Computed values

ordered Cd<sub>0.5</sub>Zn<sub>0.5</sub>S (R3m), (11-20) face, film thickness 4.0 Å by PBE → calculated band gap 2.37 eV
FeB-type ZrSi, (0 1 0) face, film thickness 3.8 Å by rVV10 → calculated band gap 0.00 eV [measured: bulk ZrSi (B27, Pnma): band gap = 0 eV (metallic, no gap)]
ordered CuIn<sub>0.5</sub>Al<sub>0.5</sub>O<sub>2</sub> (P-3m1) by HSE06 → calculated band gap 2.13 eV
M-YTaO<sub>4</sub> (C2/c), (0 1 0) face, film thickness 16.6 Å by PBE0@PBE → calculated band gap 6.21 eV [measured: bulk YTaO4 (C2/c): band gap = 5.0 eV (transmittance)]